DFT results

Au2AlSn (space group P-6m2) was studied in SevenNet-0 (machine-learned potential) (remark: doubtful: it relaxed to a cell whose proportions differ from the given one's by over 8%), where its bulk modulus equals 75 GPa.

The (110) face of B2 AlNi (space group Pm-3m) (4.1 Å film) was studied in PBEsol, where its work function equals 4.8 eV. In the lab, it shows a work function of 4.81 eV (CsCl structure (B2), (110) face, photoemission low-energy cutoff).

Within PBEsol, chalcopyrite GaCuSe2 (space group I-42d) is found to have a volume of 22 Å³/atom. When GaCuSe2 (I-42d) is measured, the volume is 21.76 Å³/atom (293 K, diffraction).

The (100) face of MoNb (space group Cmmm) (11.3 Å film) was studied in PET-OMAD-S (machine-learned potential), where its surface energy equals 3.1 J/m2.

zinc blende SiC was studied in revPBE (remark: doubtful: it includes the strain energy of another functional's geometry), where its formation energy equals -0.2 eV/atom. In experiments on it, the formation enthalpy is -0.338 eV/atom (cubic, beta, 298.15 K).

The (001) face of β-FeB (space group Pnma) (6.0 Å film) was studied in PBE, where its work function equals 4.7 eV. Experimentally, FeB (Pnma) has a work function of 3.6 eV.

The (0001) face of MnV2 (space group P-3m1) (5.2 Å film) was studied in LDA (remark: doubtful: it includes the strain energy of another functional's geometry), where its surface energy equals 3.3 J/m2.

A substitutional scandium impurity at the titanium site in half-Heusler SnPtTi (1 in 8) was studied in PBEsol (remark: doubtful), where its net spin moment of the cell equals 0.347 μB and its largest spin moment on one atom equals 0.039 μB.

GaAl3Cd2S8 (space group C2) was studied in r2SCAN, where its mean electron effective mass equals 0.27 m_e.

Within HSE06, the (11-20) face of ZnPbSSe (space group P3m1) (7.9 Å film) (remark: doubtful: the cells may differ in a second way, such as a distortion that only some of them made, so their differences needn't come from the stated change) is found to have an electron affinity of 3.6 eV.

The (100) face of D0a Ni3Ta (6.4 Å film) was studied in PBEsol, where its work function equals 4.7 eV.

Heusler FeCo2In (space group Fm-3m) was studied in PBEsol, where its lattice constant a equals 5.890 Å, its density equals 9.381 g/cm³, its mean distance to the nearest neighbour equals 2.550 Å and its shortest distance between two atoms equals 2.550 Å. When it is measured, a = 5.716 Å (diffraction).

Within PBEsol, the (010) face of ordered Sn0.5Ge0.5Te (space group Cm) (8.6 Å film) is found to have an electron affinity of 4.1 eV.

Within r2SCAN, W3Ta2CN4 (space group P-6m2) is found to have a density of states within about 0.4 eV of the Fermi level of 0.364 states/eV per atom.

Within PBE, a substitutional gallium impurity at the aluminum site (site 3 of 5) in ordered W0.5Mo0.5Al5 (space group P312) (1 in 30) is found to have a lattice constant a of 4.917 Å, a lattice constant c of 8.870 Å, a mean distance from the doped site to its 12 nearest neighbours of 2.800 Å and a change in volume per atom of 0.062 %.

Within PET-OMAD-S (machine-learned potential), Sb substituting for Sn in SnPtTe4 (space group P2/m) (1 in 4) (remark: doubtful: it includes the strain energy of another functional's geometry) is found to have a substitution energy of 0.3 eV.

The (11-20) face of VGaC2 (space group R3m) (8.2 Å film) was studied in LDA, where its electron affinity equals 4.2 eV.

Within PBEsol, the (11-20) surface of PtSeTe (space group P3m1) (9.8 Å film) is found to have a work function of 4.7 eV.

Within PBEsol+D3(BJ), the (100) face of ordered Ga0.2Al0.8P (space group I-4) (8.7 Å film) is found to have an ionization energy of 5.6 eV.

Within LDA, the (11-20) face of CdPbTe2 (space group R-3m) (4.5 Å film) is found to have an electron affinity of 4.2 eV.

CdZnBe10O12 (space group P1) was studied in r²SCAN+rVV10 (remark: doubtful: it includes the strain energy of another functional's geometry), where its energy of mixing from Be5ZnO6 and Be5CdO6 in the Cm structure equals 8.079 meV/atom.

Within PET-OMat-S (machine-learned potential), a two-dimensional crystal of 1T-CrTe2 (1 layer) (remark: doubtful: it includes the strain energy of another functional's geometry) is found to have a formation energy of -0.2 eV/atom.

Neutral hydrogen in an interstitial position in 1T-TiTe2 (space group P-3m1) (27-atom cell) was studied in r²SCAN+D3(BJ), where its density of states within about 0.4 eV of the Fermi level equals 0.406 states/eV per atom.

The (010) face of monoclinic KO3Cl (8.4 Å film) was studied in HSE06@PBE, where its computed smallest direct gap equals 6.939 eV. Experimentally, bulk KO3Cl (P21/m) has a band gap of 8.0 eV (reflection and photoemission yield spectra).